Computed values

Calculations on AlBN2 in Pmn21 (+1% biaxial strain in the (100) plane) with PBEsol yield a computed energy band gap of 3.82 eV.
With r2SCAN, we obtain for sodalite-type Ca4Al6O13 a computed energy band gap of 4.51 eV.
With LAK, we obtain for tin hafnium oxide (SnHfO3) in R3m, rhombohedral (-1.5% biaxial strain in the (0001) plane) a computed energy band gap of 3.32 eV.
Calculations on LiCd2InTeSe3 in Cm, monoclinic with HSE06 yield a computed energy band gap of 1.95 eV.
With HSE06, we obtain for Sn5S4Te in C2/m (on the lattice of Pb5S4Te) a computed energy band gap of 0.22 eV.
With HSE06, we obtain for NaICl2 in P6_3/mmc, hexagonal a computed energy band gap of 2.59 eV.
With LDA, we obtain for hafnium silicide (Hf3Si2) in P4/mbm, tetragonal (-3% biaxial strain in the (110) plane, other dimensions held) a computed energy band gap of 0.00 eV.
With HSE06, we obtain for gold aluminum sulfide (AuAlS2) in R-3m, rhombohedral (+2% biaxial strain in the (0001) plane, other dimensions held) a computed energy band gap of 2.58 eV.
With r2SCAN, we obtain for intermetallic La2Au in Pnnm, orthorhombic (on the lattice of La2Ir) a computed energy band gap of 0.00 eV.
Calculations on Mo3WO12 in Cm with LDA+U yield a computed energy band gap of 1.36 eV.
Calculations on Al3As2Sb in Imm2 (+3% biaxial strain in the (010) plane) with HSE06 yield a computed energy band gap of 1.72 eV.
With HSE06, we obtain for intermetallic TaCu2In in Fm-3m, cubic (+3% biaxial strain in the (110) plane, other dimensions held) a computed energy band gap of 0.00 eV.
With HSE06, we obtain for intermetallic TiCr2 in Fd-3m, cubic (-1.5% biaxial strain in the (001) plane) a computed energy band gap of 0.00 eV.
With HISS, we obtain for CuAgZnSnS4 in I-4, tetragonal a computed energy band gap of 2.09 eV. In the lab, CuAgZnSnS4 (I-4) shows a band gap of 1.57 eV (film, reflectance).
Calculations on Co2PdNi3As3 in Amm2 with AM05 yield a computed energy band gap of 0.00 eV.
Calculations on Cs2Na3LiBiAs in Pm, monoclinic with r2SCANh yield a computed energy band gap of 0.88 eV.